Computed values

PdCu (P-6m2)
functional: PBEsol
ab-plane electron-phonon resistivity at 300 K: 2.936 μΩ·cm
c-axis ρe-ph at 300 K: 3.976 μΩ·cm
electron-phonon mass enhancement parameter λ: 0.132
electron MFP at 300 K: 25.93 nm
measured: PdCu (Pm-3m): resistivity = 5.48 μΩ cm (polycrystal, 295 K, resistometry)

Pt2MgGa (P4/mmm), fixed Pt2AgGa cell
functional: r2SCAN
ab-plane electron-phonon resistivity at 300 K: 5.958 μΩ·cm
c-axis ρe-ph at 300 K: 5.470 μΩ·cm
electron-phonon mass enhancement parameter λ: 0.248
electron MFP at 300 K: 28.05 nm

BaNiSnGe2 (I4mm)
functional: r2SCAN
ab-plane electron-phonon resistivity at 300 K: 15.82 μΩ·cm
c-axis ρe-ph at 300 K: 28.27 μΩ·cm
electron-phonon mass enhancement parameter λ: 0.361
electron MFP at 300 K: 9.188 nm

PtRh2 (P-3m1), fixed PtPd2 cell
functional: r2SCAN
ab-plane electron-phonon resistivity at 300 K: 9.585 μΩ·cm
c-axis ρe-ph at 300 K: 12.40 μΩ·cm
electron-phonon mass enhancement parameter λ: 0.556
electron MFP at 300 K: 4.356 nm

MoCu3 (P6_3/mmc), fixed MoIr3 cell
functional: r2SCAN
ab-plane electron-phonon resistivity at 300 K: 90.65 μΩ·cm
c-axis ρe-ph at 300 K: 81.51 μΩ·cm
electron-phonon mass enhancement parameter λ: 0.505
electron MFP at 300 K: 2.106 nm

Zr2AlN (R3m), fixed Zr2GaN cell
functional: r2SCAN
ab-plane electron-phonon resistivity at 300 K: 20.53 μΩ·cm
c-axis ρe-ph at 300 K: 47.82 μΩ·cm
electron-phonon mass enhancement parameter λ: 0.382
electron MFP at 300 K: 6.725 nm

Ti2VAlC2 (P3m1)
functional: r2SCAN
ab-plane electron-phonon resistivity at 300 K: 30.68 μΩ·cm
c-axis ρe-ph at 300 K: 140.2 μΩ·cm
electron-phonon mass enhancement parameter λ: 0.168
electron MFP at 300 K: 8.628 nm

SrPdRhGe2 (I-4m2), fixed CaPdRhGe2 cell
functional: PBEsol
ab-plane electron-phonon resistivity at 300 K: 30.40 μΩ·cm
c-axis ρe-ph at 300 K: 22.93 μΩ·cm
electron-phonon mass enhancement parameter λ: 0.385
electron MFP at 300 K: 5.799 nm

Hf3NbC4 (P4/mmm), fixed Hf3ZrC4 cell
functional: PBEsol
ab-plane electron-phonon resistivity at 300 K: 26.60 μΩ·cm
c-axis ρe-ph at 300 K: 18.67 μΩ·cm
electron-phonon mass enhancement parameter λ: 0.504
electron MFP at 300 K: 7.204 nm

WVC2 (P31m), fixed WTiC2 cell
functional: PBEsol
ab-plane electron-phonon resistivity at 300 K: 46.94 μΩ·cm
c-axis ρe-ph at 300 K: 85.86 μΩ·cm
electron-phonon mass enhancement parameter λ: 0.624
electron MFP at 300 K: 3.021 nm

ZrTaB4 (P6/mmm), SL with (m, n) = (2, 2)
functional: r2SCAN
ab-plane electron-phonon resistivity at 300 K: 8.018 μΩ·cm
c-axis ρe-ph at 300 K: 18.05 μΩ·cm
electron-phonon mass enhancement parameter λ: 0.345
electron MFP at 300 K: 14.08 nm

Ca2Pt3Si (R-3m)
functional: r2SCAN
ab-plane electron-phonon resistivity at 300 K: 30.04 μΩ·cm
c-axis ρe-ph at 300 K: 14.87 μΩ·cm
electron-phonon mass enhancement parameter λ: 0.484
electron MFP at 300 K: 7.069 nm

Ba2MgCu (R3m), on the lattice of Ba2MgPd
functional: PBEsol
ab-plane electron-phonon resistivity at 300 K: 41.18 μΩ·cm
c-axis ρe-ph at 300 K: 84.94 μΩ·cm
electron-phonon mass enhancement parameter λ: 0.439
electron MFP at 300 K: 4.442 nm

ZrTiC2 (P-3m1), on the lattice of ZrTiN2
functional: PBEsol
ab-plane electron-phonon resistivity at 300 K: 27.81 μΩ·cm
c-axis ρe-ph at 300 K: 17.80 μΩ·cm
electron-phonon mass enhancement parameter λ: 0.269
electron MFP at 300 K: 13.76 nm

Hf2TaV3N6 (R32), fixed Hf2TaNb3N6 cell
functional: r2SCAN
remark: doubtful
ab-plane electron-phonon resistivity at 300 K: 191.3 μΩ·cm
c-axis ρe-ph at 300 K: 127.8 μΩ·cm
electron-phonon mass enhancement parameter λ: 0.896
electron MFP at 300 K: 1.321 nm

BaAg2Sn (R-3m)
functional: r2SCAN
ab-plane electron-phonon resistivity at 300 K: 24.28 μΩ·cm
c-axis ρe-ph at 300 K: 116.0 μΩ·cm
electron-phonon mass enhancement parameter λ: 0.473
electron MFP at 300 K: 7.328 nm

Hf4PtRh (P4/mmm)
functional: r2SCAN
ab-plane electron-phonon resistivity at 300 K: 22.83 μΩ·cm
c-axis ρe-ph at 300 K: 32.10 μΩ·cm
electron-phonon mass enhancement parameter λ: 0.493
electron MFP at 300 K: 4.838 nm

hcp Zn (P63/mmc), started as hcp
functional: PBEsol
ab-plane electron-phonon resistivity at 300 K: 5.296 μΩ·cm
c-axis ρe-ph at 300 K: 5.924 μΩ·cm
electron-phonon mass enhancement parameter λ: 0.409
electron MFP at 300 K: 17.96 nm
measured: resistivity = 5.9 μΩ cm (hexagonal, single crystal, in the basal plane, 298 K), resistivity = 6 μΩ cm (along c, heading says room temperature, text says near 0 C), electron–phonon coupling constant = 0.38 (by McMillan's formula, from measured Tc with mu* = 0.13)

alpha-Ca, [111] axis strained uniaxially by +1.5%
functional: r2SCAN
ab-plane electron-phonon resistivity at 300 K: 5.792 μΩ·cm
c-axis ρe-ph at 300 K: 6.074 μΩ·cm
electron-phonon mass enhancement parameter λ: 0.128
electron MFP at 300 K: 23.32 nm
measured: unstrained Ca (Fm-3m): resistivity = 3.45 μΩ cm (given as electrical conductivity), resistivity = 3.42 μΩ cm (under normal conditions)

RuCo2NiSi8 (P4/mmm), ε_biax = +3% in the (001) plane, all other strains zero
functional: PBEsol
ab-plane electron-phonon resistivity at 300 K: 55.24 μΩ·cm
c-axis ρe-ph at 300 K: 62.26 μΩ·cm
electron-phonon mass enhancement parameter λ: 1.249
electron MFP at 300 K: 2.249 nm

IrPt2 (I4/mmm)
functional: r2SCAN
ab-plane electron-phonon resistivity at 300 K: 13.84 μΩ·cm
c-axis ρe-ph at 300 K: 14.23 μΩ·cm
electron-phonon mass enhancement parameter λ: 0.728
electron MFP at 300 K: 3.434 nm

LaTiGaGe2 (I-4m2)
functional: r2SCAN
remark: doubtful
ab-plane electron-phonon resistivity at 300 K: 151.3 μΩ·cm
c-axis ρe-ph at 300 K: 163.5 μΩ·cm
electron-phonon mass enhancement parameter λ: 0.580
electron MFP at 300 K: 2.564 nm

V6WMo (P4/mmm)
functional: r2SCAN
ab-plane electron-phonon resistivity at 300 K: 16.95 μΩ·cm
c-axis ρe-ph at 300 K: 17.11 μΩ·cm
electron-phonon mass enhancement parameter λ: 0.958
electron MFP at 300 K: 2.949 nm

BaSr2Y (P4/mmm)
functional: PBEsol
remark: doubtful
ab-plane electron-phonon resistivity at 300 K: 89.16 μΩ·cm
c-axis ρe-ph at 300 K: 161.0 μΩ·cm
electron-phonon mass enhancement parameter λ: 0.370
electron MFP at 300 K: 4.594 nm

Sc2AgSi2 (P4/mbm)
functional: r2SCAN
ab-plane electron-phonon resistivity at 300 K: 32.26 μΩ·cm
c-axis ρe-ph at 300 K: 37.82 μΩ·cm
electron-phonon mass enhancement parameter λ: 0.430
electron MFP at 300 K: 5.267 nm

YNiCuSi2 (I-4m2)
functional: r2SCAN
ab-plane electron-phonon resistivity at 300 K: 12.83 μΩ·cm
c-axis ρe-ph at 300 K: 7.861 μΩ·cm
electron-phonon mass enhancement parameter λ: 0.280
electron MFP at 300 K: 11.48 nm

Co2AgSi2 (P4/mbm), fixed Co2CuSi2 cell
functional: r2SCAN
ab-plane electron-phonon resistivity at 300 K: 10.38 μΩ·cm
c-axis ρe-ph at 300 K: 9.998 μΩ·cm
electron-phonon mass enhancement parameter λ: 0.105
electron MFP at 300 K: 21.68 nm

KRuO3 (P4/mmm)
functional: PBEsol
ab-plane electron-phonon resistivity at 300 K: 11.18 μΩ·cm
c-axis ρe-ph at 300 K: 13.42 μΩ·cm
electron-phonon mass enhancement parameter λ: 0.380
electron MFP at 300 K: 6.783 nm

Ir5CuAl4 (P4/mmm), fixed Ni5CuAl4 cell
functional: r2SCAN
ab-plane electron-phonon resistivity at 300 K: 3.019 μΩ·cm
c-axis ρe-ph at 300 K: 10.85 μΩ·cm
electron-phonon mass enhancement parameter λ: 0.158
electron MFP at 300 K: 67.45 nm

SrMg2Si2 (I4/mmm)
functional: r2SCAN
ab-plane electron-phonon resistivity at 300 K: 49.43 μΩ·cm
c-axis ρe-ph at 300 K: 38.07 μΩ·cm
electron-phonon mass enhancement parameter λ: 0.284
electron MFP at 300 K: 9.918 nm

NbO (Pm-3m), +1% strain along [111], no Poisson relaxation
functional: PBEsol
ab-plane electron-phonon resistivity at 300 K: 15.29 μΩ·cm
c-axis ρe-ph at 300 K: 15.43 μΩ·cm
electron-phonon mass enhancement parameter λ: 0.474
electron MFP at 300 K: 8.867 nm
measured: unstrained NbO (Pm-3m): resistivity = 21 μΩ cm (295 K)

W2IrCo (P4/mmm), fixed W2IrRh cell
functional: PBEsol
ab-plane electron-phonon resistivity at 300 K: 12.03 μΩ·cm
c-axis ρe-ph at 300 K: 17.48 μΩ·cm
electron-phonon mass enhancement parameter λ: 0.396
electron MFP at 300 K: 7.470 nm